DFT results

face-centered cubic aluminium by DFT-PBE => compression modulus 80 GPa; vs experimental value: bulk modulus 70 GPa (approximate)
ordered Ta₀.₅Nb₀.₅C in P6̄m2, No. 187 by PET-MAD-S 1.6 (machine-learned potential) => compression modulus 227 GPa
thallium bismuth disulfide (TlBiS₂) in P6₃/mmc, No. 194, at the lattice parameters of TlInS₂ by SevenNet-0 (machine-learned potential) => compression modulus 64 GPa; vs experimental value: unstrained TlBiS2 (R-3m): bulk modulus 37.6 GPa
InAlHgTe₂Se₂ in C2, No. 5 by SevenNet-l3i5 (machine-learned potential) => compression modulus 25 GPa
LiCuHf4S8 in F-43m by SevenNet-l3i5 (machine-learned potential) => compression modulus 77 GPa
sodium beryllium arsenide NaBeAs in P6₃/mmc, No. 194 by DFT-r2SCAN => compression modulus 48 GPa
intermetallic AuPb₂Ga₂ in Aea2, No. 41 by SevenNet-0 (machine-learned potential) => compression modulus 41 GPa
TaSi₄C₅ in P3m1, No. 156 by PET-OMat-S (machine-learned potential) => compression modulus 200 GPa
A-type gadolinium(III) oxide by DFT-PBEsol => compression modulus 145 GPa; vs experimental value: Gd2O3 (Ia-3): bulk modulus 125 GPa (powder, equation of state)
ordered In₀.₅Sc₀.₅N in P4/mmm, No. 123 by SevenNet-l3i5 (machine-learned potential) => compression modulus 177 GPa
c-hafnium dioxide by vdW-DF-cx+U => compression modulus 269 GPa; vs experimental value: HfO2 (PbCl2 type, Pnma): bulk modulus 340 GPa
PdNi3Si8 in Cmmm by MACE-MPA-0 (machine-learned potential) => compression modulus 148 GPa
barium tin titanium oxide BaSnTi₂O₆ in I4mm, No. 107 by MACE-MPA-0+D3(BJ) (machine-learned potential) (remark: doubtful: it relaxed to a cell whose proportions differ from the given one's by over 8%) => compression modulus 52 GPa
lanthanum cobalt bromide La₃CoBr₃ in Pm3̄m, No. 221 by PET-OMat-S (machine-learned potential) => compression modulus 45 GPa
PtSn2Nb2S10 in Cm by PET-OMAD-S+D3(BJ) (machine-learned potential) => compression modulus 46 GPa
scandium gold phosphide ScAuP in P6̄2m, No. 189 by PET-OMat-S (machine-learned potential) => compression modulus 106 GPa
GaIn₂P₂As in P3m1, No. 156 by DFT-PBEsol => compression modulus 67 GPa
α-quartz GeO2 in P3221 by DFT-PBEsol => compression modulus 37 GPa; vs experimental value: bulk modulus 30.5 GPa (quartz)
In₄CN₃ in Pm3̄m, No. 221 by DFT-PBEsol => compression modulus 168 GPa
platinum palladium silicide Pt₃Pd₅Si₄ in P3m1, No. 156 by MACE-MPA-0 (machine-learned potential) => compression modulus 151 GPa
intermetallic CoAu₄ in P1̄, No. 2 by EAM (force field) => compression modulus 178 GPa
yttrium scandium aluminum nitride YSc₃Al₂N₆ in Cm, No. 8 by PET-MAD-S 1.6 (machine-learned potential) => compression modulus 158 GPa
α-Sn in Fd-3m by DFT-r2SCAN => compression modulus 44 GPa; vs experimental value: bulk modulus 43 GPa (diamond cubic (alpha))
intermetallic Fe₃Co₂Ni in Cmmm, No. 65 by PET-OMat-S (machine-learned potential) => compression modulus 171 GPa
tungsten vanadium carbide WVC₂ in Pmm2, No. 25 by MACE-MPA-0 (machine-learned potential) => compression modulus 398 GPa
ordered Sn₀.₂₅Ge₀.₅Si₀.₂₅O₂ in Pmmm, No. 47 by DFT-PBE => compression modulus 205 GPa
intermetallic Pt₂Y in Fd3̄m, No. 227 by PET-OMat-S (machine-learned potential) => compression modulus 155 GPa
vanadium tantalum carbide VTa₅C₆ in P3̄m1, No. 164 by PET-OMAD-S (machine-learned potential) => compression modulus 301 GPa
ruthenium lead silicide Ru₄Pb₃Si in R3, No. 146 by PET-MAD-S 1.6 (machine-learned potential) => compression modulus 114 GPa
intermetallic IrCuAl₂ in P4/mmm, No. 123 by MACE-MPA-0 (machine-learned potential) => compression modulus 179 GPa
cubic perovskite lead titanium oxide by DFT-r2SCAN => compression modulus 193 GPa; vs experimental value: PbTiO3 (tetragonal perovskite, P4mm): bulk modulus 88 GPa (single crystal, Brillouin light scattering)
aluminum orthoniobate (AlNbO₄) in I4̄m2, No. 119 by DFT-PBEsol => compression modulus 185 GPa